Simulation summary

* boron nitride (No. 187), uniaxial [0001] strain of +1.5%: LDA mean atomic volume 8.8 Å3/atom [experiment: unstrained BN (F-43m): volume = 5.91 Å³/atom (diffraction)]
* platinum digermanide (No. 58): HISS mean atomic volume 17.3 Å3/atom [experiment: volume = 17.39 Å³/atom (diffraction)]
* MgSiSb2 (I-42d): LDA mean atomic volume 29.0 Å3/atom
* In4P3N (No. 160): PBEsol mean atomic volume 22.8 Å3/atom
* ZnLiZr2Sc8 (No. 139): PBEsol mean atomic volume 21.7 Å3/atom
* GeSi3 (No. 59): SCAN0 mean atomic volume 20.3 Å3/atom
* Ge2CdS2Te (P3m1): PBEsol mean atomic volume 21.7 Å3/atom
* MgSn2S3 (I4/mmm): r²SCAN mean atomic volume 23.3 Å3/atom